Computed values

NbMoSi4 in P6222; r2SCAN; net magnetic moment μ 0.00 μ_B/atom
HgIBr (mercury(II) bromide iodide) in P212121; r2SCAN; net magnetic moment μ 0.00 μ_B/atom
Cs3BaCa2Bi3 in Pmmn; r2SCAN+rVV10; density ρ 4.82 g/cm³; ΔE vs. competing phases 36 meV per atom; crystal binding energy relative to isolated atoms 2.74 eV per atom
LiVMoCl6 in Fdd2; PBE; net magnetic moment μ 0.00 μ_B/atom
YNb4N5 in R-3m; r2SCAN; mean atomic volume 11.3 A^3/atom
Sr2BrClF2 in Pmma; PBE; enthalpy of formation -3.16 eV per atom
RbFeO2 (rubidium ferrite) in P41212; r2SCAN+U; mean atomic volume 17.3 A^3/atom [experimental value: RbFeO2 (Pbca): volume 16.86 Å³/atom (298 K, diffraction)]
CuScS2 in I-42d; HSEsol; calculated lowest direct bandgap 2.45 eV; density ρ 3.48 g/cm³; ΔE vs. competing phases 180 meV per atom [experimental value: CuScS2 (P3m1): smallest direct gap 2.3 eV (optical absorption)]
Zr2MnH6 in I4/mmm; r2SCAN; enthalpy of formation -0.44 eV per atom
Cd2CrVO6 in P21/c; r2SCAN; density ρ 6.71 g/cm³; ΔE vs. competing phases 88 meV per atom; crystal binding energy relative to isolated atoms 4.71 eV per atom
KLi2Eu2H6 in I4/mmm; r2SCAN; site magnetic moment (max.) 6.69 μB; volume magnetization μ_0M 1.16 T; abs(P(E_F)) 99 %; lowest energy among non-FM spin configurations, referenced to FM 0.0 meV per magnetic atom
Tl3Ni2MnCl9 in R3m; r2SCAN+U+rVV10; net magnetic moment μ 0.00 μ_B/atom
RbRa3Co4O12 in Pmm2; r2SCAN+U; weight fraction released as O2 in the first step 1.3 %
Li2ZnSiS4 in I-4; DD-RSH-CAM with spin-orbit coupling; calculated electronic band gap 5.31 eV [experimental value: Li2ZnSiS4 (orthorhombic): band gap 3.9 eV]
AgMnO3 in R-3; r2SCAN+U; enthalpy of formation -1.14 eV per atom
Fe8Si3O16 in Pm; HSE06; calculated lowest direct bandgap 1.11 eV; density ρ 4.75 g/cm³